First-principles data

formula  space group  case  theory  remark  result  expt.
Mg₁₆GaAl₁₂  I-43m  -  DFT-r2SCAN  -  rigidity modulus 31 GPa; E-modulus 78 GPa  -
orthorhombic MnCoSi  Pnma  -  DFT-r2SCAN  -  v_F (rms) 4.35 10⁵ m/s; Drude plasma frequency for E ∥ a 3.12 eV; plasma frequency along the b axis 2.78 eV; Drude plasma frequency for E ∥ c 3.08 eV  -
Fe₂Co₂Ge(11-20) surface  R-3m  -  DFT-r2SCAN  -  surface energy σ 2.00 J/m²  -
Zr₃Pb  I-4  -  DFT-r2SCAN  -  bulk modulus B 92 GPa  -
2H-GaP  -  -  DFT-PBEsol  -  theoretical minimum vertical gap between the valence and conduction bands 1.28 eV; bandgap calculated with spin–orbit coupling (SOC) 1.24 eV  GaP (P63mc): band gap = 2.19 eV (nanostructure, film, 10 K, photoluminescence excitation)
AgGaTe₂  P-4m2  -  DFT-HSE06  -  theoretical bandgap 0.55 eV  AgGaTe2 (chalcopyrite, I-42d): band gap = 1.31 eV (300 K, direct)
GaSiTe  R-3m  -  DFT-r2SCAN  -  rigidity modulus 18 GPa; E-modulus 44 GPa  -
Ca₂SiO₄  Fd-3m  -  r2SCAN+U, at the ground state's structure  -  estimated 5d level depth (E_C − E_5d) of divalent europium 0.58 eV  -
FeAg24Sn7  Imm2  -  DFT (LDA)  the magnetic order is undecided  maximum local magnetic moment 2.95 Bohr magnetons; saturation magnetisation μ_0M_s 0.06 T; unsigned degree of spin polarisation at E_F 27 %; energy of the lowest non-ferromagnetic order relative to the ferromagnetic state 2 meV per magnetic atom  -
Sr₃Ga₂N₄  Pnna  -  r2SCAN+rVV10  -  density ρ 5.30 g/cm3; formation energy ΔE_cp relative to the most competing phases -13 meV per atom; E_coh per atom 4.31 eV/atom  density = 5.204 g/cm³ (orthorhombic, X-ray density)
Bi₈NiIn₃Nb₄O₂₈  P1  -  DFT-r2SCAN  -  ΔE_f -1.90 eV/atom  -
Ho₃Te₂(100) surface  Pnma  -  DFT-r2SCAN  -  surface energy σ 0.77 J/m²  -
ordered GaSb₀.₇₅As₀.₂₅  P-43m  -  r2SCAN+rVV10  -  theoretical bandgap 0.12 eV  GaSb0.75As0.25 (alloy, F-43m): band gap = 0.68 eV (polycrystal, 300 K, optical)
SbTeSe4  P2  -  r2SCAN+rVV10  -  average volume per atom 28.5 A^3/atom  -
Zr₁₉C₁₈O  R-3  -  DFT-r2SCAN  -  average volume per atom 13.0 A^3/atom  -
SrAl₂Si₂O₈  C2/c  -  DFT-HSE06  -  theoretical minimum vertical gap between the valence and conduction bands 6.55 eV  -
Na₂SnBi(110) surface  Pbcm  -  r2SCAN+rVV10  -  surface energy σ 0.42 J/m²  -
LiAlGeTe₄(100) surface  I-4  -  r2SCAN+rVV10  -  E_vac − E_VBM 5.02 eV  -
2H-SiC  P6₃mc  antimony-on-silicon substitution (Sb_Si)  the study of a defect (r2SCAN, against HSE06's band edges)  -  energy of formation of the defect with the Fermi energy at the gap centre, in the growth limit that favours it 3.17 eV  -
Ba₂Mg₂MnF₁₀  C2/m  -  r2SCAN+U  -  bulk modulus B 72 GPa  -
CuZnZrTe₃  C2/m  -  DFT-r2SCAN  -  ΔE_f -0.58 eV/atom  -
V₇W  R-3m  -  DFT-r2SCAN  -  density ρ 8.19 g/cm3; formation energy ΔE_cp relative to the most competing phases 9 meV per atom; E_coh per atom 5.11 eV/atom; DOS at the Fermi level 1.18 per eV per atom  -
Sc5AsTe5  C2/m  -  DFT-r2SCAN  -  density ρ 5.36 g/cm3; formation energy ΔE_cp relative to the most competing phases 47 meV per atom; E_coh per atom 4.56 eV/atom; DOS at the Fermi level 0.44 per eV per atom  -
Mn3Fe2Si3  P63/mcm  -  DFT-r2SCAN  -  maximum local magnetic moment 3.21 Bohr magnetons; saturation magnetisation μ_0M_s 1.54 T; unsigned degree of spin polarisation at E_F 21 %; energy of the lowest non-ferromagnetic order relative to the ferromagnetic state 18 meV per magnetic atom  -